PBE gives HfSSe (space group #11) ([001] axis strained uniaxially by +1.6%) a calculated smallest direct gap of 0.747 eV.
Measurements on SiO2 (P42/mnm) find an optical gap of 8.75 eV (single crystal, 290 K, optical absorption threshold). HSE06@PBE predicts that high quartz (SiO$_{2}$) has a calculated smallest direct gap of 7.462 eV.
r²SCAN predicts that ordered AlAs$_{0.5}$Sb$_{0.5}$ (space group #115) (uniaxial [100] strain of -3%, laterally clamped) has a calculated smallest direct gap of 0.850 eV.
PBEsol gives Al$_{2}$InN$_{3}$ (space group #12) (with the lattice vectors of Sc$_{2}$InN$_{3}$) a calculated smallest direct gap of 1.031 eV.
PBE gives TlAlF$_{4}$ (space group #140) a calculated smallest direct gap of 4.162 eV.
HSE06@PBE gives Zn$_{3}$S$_{2}$Se (space group #8) (uniaxial [100] strain of -2.4%, laterally clamped) a calculated smallest direct gap of 2.974 eV.
GW (G0W0 from PBE) predicts that ScInAlN3 (space group P3m1) has a calculated smallest direct gap of 3.478 eV.
HSE06@PBE predicts that an isolated sheet of InS (with the lattice vectors of InSe) has a calculated smallest direct gap of 1.765 eV.
HSE06@PBE gives GeSi$_{13}$ (space group #8) ((001) in-plane biaxial strain of -3%) a calculated smallest direct gap of 1.573 eV.
HSE06 predicts that an isolated sheet of ordered W$_{0.5}$Mo$_{0.5}$S$_{2}$ has a calculated smallest direct gap of 2.264 eV.
When BaTeO3 (P21/m) is measured, the smallest direct gap is 3.8 eV (powder, diffuse reflectance). WC gives BaTeO$_{3}$ (space group #11) a calculated smallest direct gap of 2.587 eV.
PBE+D3(BJ) predicts that Si$_{2}$GeO$_{6}$ (space group #21) has a calculated smallest direct gap of 4.840 eV.
r²SCAN predicts that MgHgH$_{3}$F (space group #38) has a calculated smallest direct gap of 0.992 eV.
Measurements on BN (hexagonal (layered), P63/mmc) find a smallest direct gap of 6.42 eV (film, 300 K, photocurrent excitation spectroscopy). non-SCC DFTB (tight binding) gives w-BN ([11-20] axis strained uniaxially by +1%) a calculated smallest direct gap of 8.604 eV.
As measured, unstrained AlN (wurtzite, P63mc) has a band gap of 6.2 eV (300 K, direct). WC gives AlN (sheared by +2.25% between the [1-100] and [0001] axes) a calculated smallest direct gap of 4.163 eV.
r²SCAN0 gives AlBSb$_{2}$ (space group #115) a calculated smallest direct gap of 1.343 eV.
PBEsol gives InAl$_{3}$NAs$_{3}$ (space group #8) ((001) in-plane biaxial strain of +1%) a calculated smallest direct gap of 0.549 eV.
LDA predicts that ordered Hg$_{0.5}$Cd$_{0.5}$S (space group #186) has a calculated smallest direct gap of 0.296 eV.
HSE06 predicts that an isolated sheet of ScGe$_{2}$SbSe$_{5}$ (in-plane strain: +3%, biaxial) has a calculated smallest direct gap of 0.947 eV.
When BeSe (F-43m) is measured, the smallest direct gap is 5.5 eV (zincblende, direct gap at zone centre). HSE06 gives B3 BeSe a calculated smallest direct gap of 5.526 eV.
PBE gives NaCu7O4 (space group C2/m) a calculated smallest direct gap of 0.781 eV.
PBEsol predicts that B$_{5}$AlN$_{6}$ (space group #146) ([0001] axis strained uniaxially by +2%) has a calculated smallest direct gap of 5.451 eV.
GW (G0W0 from PBE) predicts that Ga2AlP3 (space group P3m1) (+2.4% uniaxial strain along [1-100], other dimensions held) has a calculated smallest direct gap of 2.460 eV.
Experimentally, NaMnAs (P4/nmm) has an ordered moment of 4 μB (tetragonal Cu2Sb-type, powder, for Mn, neutron diffraction). HSE06 gives NaMnAs (space group #129) a calculated smallest direct gap of 1.878 eV and a largest spin moment on one atom of 4.102 μB.